Calculated properties

GGA-PBE run on Sc2InN3 [P-3m1] (remark: without LO-TO splitting) finished: highest zone-center phonon frequency = 605 cm-1
rigid-ion Morse (force field) run on Ba2SnTiO6 [Pmm2] (remark: doubtful; without LO-TO splitting) finished: highest zone-center phonon frequency = 689 cm-1
MACE-MPA-0 (machine-learned potential) run on Ca2AuN [Fm-3m] (remark: without LO-TO splitting) finished: highest zone-center phonon frequency = 214 cm-1
PET-OMat-S (machine-learned potential) run on MgGeAs2 [Pna21] (remark: without LO-TO splitting) finished: highest zone-center phonon frequency = 282 cm-1
MACE-MPA-0 (machine-learned potential) run on Fe2Pt3Ni3 [P4mm] (remark: without LO-TO splitting) finished: highest zone-center phonon frequency = 242 cm-1
r²SCAN+D3(BJ) run on matlockite-type CaHBr, (001) in-plane biaxial strain of +2% (remark: without LO-TO splitting) finished: highest zone-center phonon frequency = 1023 cm-1
SevenNet-0 (machine-learned potential) run on Ga4AlNAs4 [R3m] (remark: without LO-TO splitting) finished: highest zone-center phonon frequency = 550 cm-1
PET-OMAD-S (machine-learned potential) run on MgSnN2 [R3m], at a pressure of 10 GPa (remark: without LO-TO splitting) finished: highest zone-center phonon frequency = 704 cm-1
PBE+D3(BJ) run on WMoSe4 [P-6m2], (0001) in-plane biaxial strain of +0.75% (remark: without LO-TO splitting) finished: highest zone-center phonon frequency = 347 cm-1
r²SCAN run on MgS [P3m1] (remark: without LO-TO splitting) finished: highest zone-center phonon frequency = 425 cm-1; vs experimental value: MgS (Fm-3m): highest zone-centre phonon = 240 cm⁻¹ (infrared spectroscopy)
PW91 run on cinnabar-type HgTe, at a pressure of 1 GPa (remark: without LO-TO splitting) finished: highest zone-center phonon frequency = 159 cm-1; vs experimental value: HgTe (zinc blende, F-43m): highest zone-centre phonon = 116 cm⁻¹ (film, 1.5 K, resonant Raman scattering)
PET-OMat-S (machine-learned potential) run on CsCu2Cl3 [Cmcm] (remark: without LO-TO splitting) finished: highest zone-center phonon frequency = 279 cm-1
MACE-MPA-0 (machine-learned potential) run on Mo2Ru5Co [Amm2] (remark: without LO-TO splitting) finished: highest zone-center phonon frequency = 190 cm-1
PET-MAD-S 1.6 (machine-learned potential) run on CdPbS2 [P4/mmm], at 2 GPa (remark: without LO-TO splitting) finished: highest zone-center phonon frequency = 178 cm-1
GGA-PBE run on C, sheet, -1% uniaxial strain in its plane, at right angles to a shortest lattice vector (remark: doubtful: the k-mesh, or the interpolation on it, may be too coarse; without LO-TO splitting) finished: highest zone-center phonon frequency = 1613 cm-1
DFT-LDA run on GaBNP [P-6m2], +1% biaxial strain in the (0001) plane, other dimensions held (remark: without LO-TO splitting) finished: highest zone-center phonon frequency = 951 cm-1
PET-MAD-S 1.6 (machine-learned potential) run on KTe2Se6 [R-3m] (remark: without LO-TO splitting) finished: highest zone-center phonon frequency = 187 cm-1
PET-OMat-S (machine-learned potential) run on HfNiGe2Si2 [C2] (remark: without LO-TO splitting) finished: highest zone-center phonon frequency = 326 cm-1
PET-OMat-S (machine-learned potential) run on MnPt2CoB2 [Cm] (remark: without LO-TO splitting) finished: highest zone-center phonon frequency = 515 cm-1
SevenNet-0 (machine-learned potential) run on SnSi3C2Ge2 [Pm] (remark: without LO-TO splitting) finished: highest zone-center phonon frequency = 696 cm-1
GGA-PBE run on Si-XII, at a pressure of 5 GPa (remark: without LO-TO splitting) finished: highest zone-center phonon frequency = 506 cm-1; vs experimental value: Si (diamond cubic, Fd-3m) at ambient pressure: highest zone-centre phonon = 520.4 cm⁻¹ (Raman spectroscopy)
GGA-PBEsol run on MgZnO2 [R-3m], under uniaxial strain of -2.25% in the [0001] direction (remark: without LO-TO splitting) finished: highest zone-center phonon frequency = 542 cm-1
PET-OMat-S (machine-learned potential) run on Ga4AlSb5 [I-4] (remark: without LO-TO splitting) finished: highest zone-center phonon frequency = 294 cm-1
SevenNet-0 (machine-learned potential) run on SnSi3O8 [C2] (remark: without LO-TO splitting) finished: highest zone-center phonon frequency = 1144 cm-1